Calculated properties

formula	space group	system	measured	theory	remark	result
FePtPdNi	Pmmm	biaxially strained by -3% in the (010) plane	-	DFT (PBE)	-	density of states within about 0.2 eV of the Fermi level 0.824 states/eV per atom; mean Fermi velocity 3.252 10⁵ m/s; spin polarisation near the Fermi level -52.38 %; largest spin moment on one atom 3.101 μB
TiRuO3	R3c	-	-	DFT (PBE)	-	mean electron mass 1.32 electron masses
TiSiC2	P3m1	+0.8% biaxial strain in the (11-20) plane	-	DFT-LDA	-	energy relative to the unstrained cell 1.351 meV/atom; mean in-plane stress, positive in tension 2.493 GPa
Ag2MnV3O8	R3m	-	-	SevenNet-0 (machine-learned potential)	not the ground state	lowest optical phonon at the zone centre (negative if imaginary) -179.2 cm⁻¹
WMo3N2	Cm	-4.5% equibiaxial strain in (001), other strain components zero	-	r2SCAN meta-GGA	-	mean distance to the nearest neighbour 2.049 Å; shortest distance from Mo to its first shell of neighbours 2.034 Å; longest distance from Mo to its first shell of neighbours 2.137 Å
Pb2SnZrO6	P4/mmm	at 9 GPa	-	DFT (PBEsol)	-	volume 13.2 Å³ per atom
tantalum arsenide (TaAs)	I41md	-	-	DFT (PBEsol)	-	shear modulus (Hill average) 100.6 GPa; Young's modulus (Hill average) 256.7 GPa; elastic constant C11 310.0 GPa; elastic constant C12 167.4 GPa; elastic constant C13 132.3 GPa; elastic constant C33 255.5 GPa
CaMg2Bi2	P-3m1	[0001] axis strained uniaxially by +1.5%	-	PET-MAD-S 1.6 (machine-learned potential)	-	energy relative to the unstrained cell 1.202 meV/atom; uniaxial stress, positive in tension 0.833 GPa
Al8Te2Se3S3	Cm	-	-	r2SCAN+D3(BJ)	-	volume 25.3 Å³ per atom
GeSiC2	R3m	-	-	PET-OMAD-S (machine-learned potential)	without LO-TO splitting	top optical phonon 928 cm⁻¹
ZnCdHgSe3	P3m1	-	-	PET-OMat-S (machine-learned potential)	-	lowest optical phonon at the zone centre (negative if imaginary) 26.33 cm⁻¹
WMoO6	P4cc	-1% biaxial strain in the (110) plane	-	DFT (PBEsol)	-	volume 13.1 Å³ per atom
Ca4SeTe3	P-4m2	-	-	DFT (PBEsol)	-	density 3.636 g/cm³; mean distance to the nearest neighbour 2.945 Å; lattice constant a 5.436 Å; lattice constant c 9.615 Å; mean distance from the Ca site to its 4 nearest neighbours 2.984 Å
InGaS2	P-6m2	+2.25% biaxial strain in the (0001) plane	-	DFT-LDA	-	volume 23.5 Å³ per atom
AlBNAs	P3m1	-	-	DFT-LDA	doubtful: it includes the strain energy of another functional's geometry	energy of formation -0.09 eV per atom
cesium lead chloride (CsPbCl3)	Amm2	-	CsPbCl3 (Pm-3m): volume 35.22 Å³/atom (diffraction)	DFT (PBE)	-	volume 36.7 Å³ per atom
Ti4Si3Ge	C2/m	-	-	r2SCAN meta-GGA	-	density of states within about 0.4 eV of the Fermi level 0.571 states/eV per atom
ZrOs2	P63/mmc	+2.4% biaxial strain in the (0001) plane	unstrained ZrOs2 (C14, P63/mmc): a = 5.219, c = 8.538 Å	r2SCAN meta-GGA	-	lattice constant a 5.324 Å; lattice constant c 8.375 Å; density 15.24 g/cm³; mean distance to the nearest neighbour 2.718 Å; shortest distance from Zr to its first shell of neighbours 3.025 Å; longest distance from Zr to its first shell of neighbours 3.266 Å
Na2OsSe4	P-62m	-	-	DFT (PBE)	-	energy of formation -0.33 eV per atom
TaW	Cmmm	-2.4% biaxial strain in the (100) plane	-	DFT (PBEsol)	-	lattice constant a 3.287 Å; lattice constant b 4.463 Å; lattice constant c 4.400 Å; density 18.77 g/cm³; mean distance to the nearest neighbour 2.746 Å; shortest distance from Ta to its first shell of neighbours 2.746 Å
Ga3P2As	P-4m2	[100] axis strained uniaxially by +2.25%	-	GFN1-xTB (tight binding)	-	volume 23.2 Å³ per atom
ReMoO6	P4/mmm	at 2.5 GPa	-	DFT (PBEsol)	-	volume 13.2 Å³ per atom
SnGe	I-4m2	[110] axis strained uniaxially by +1%	-	DFT-LDA	doubtful: it includes the strain energy of another functional's geometry	energy relative to the unstrained cell 2.029 meV/atom
CrMoAl8	C2/m	-	-	DFT (PBEsol)	-	density 4.093 g/cm³; mean distance to the nearest neighbour 2.643 Å; lattice constant a 9.249 Å; lattice constant b 3.514 Å; lattice constant c 9.089 Å; β of the conventional cell 92.24 °
WMoS2Te2	-	sheet, +1% in-plane biaxial strain	-	DFT (PBEsol)	-	ionization potential 5.14 eV
Pb2HfTiO6	P4mm	-	-	DFT (PBE)	-	hole mass (harmonic mean over directions) 0.513 m_e
MoNbS4	P-6m2	-	-	PBE+D3(BJ)	-	density 4.897 g/cm³; mean distance to the nearest neighbour 2.432 Å; lattice constant a 3.224 Å; lattice constant c 11.95 Å; mean distance from the Nb site to its 6 nearest neighbours 2.448 Å
ScInN2	P4/mmm	[100] axis strained uniaxially by -1%	-	PET-MAD-S 1.6 (machine-learned potential)	-	lowest optical phonon at the zone centre (negative if imaginary) 169.5 cm⁻¹
CdZn3O4	Cm	-	-	DFT (PBE)	-	mean electron mass 0.08 electron masses
SnSiSe4	C2	biaxially strained by -0.5% in the (001) plane	-	DFT (PBEsol)	-	volume 30.4 Å³ per atom
SrCaRu2O6	Amm2	[001] axis strained uniaxially by -0.8%	-	DFT (PBEsol)	doubtful: the k-mesh, or the interpolation on it, may be too coarse	net moment 0.00 μB per atom
silver (Ag)	-	+2% axial strain along [001] at fixed cross-section	-	EAM (force field)	-	energy relative to the unstrained cell 2.684 meV/atom; uniaxial stress, positive in tension 2.461 GPa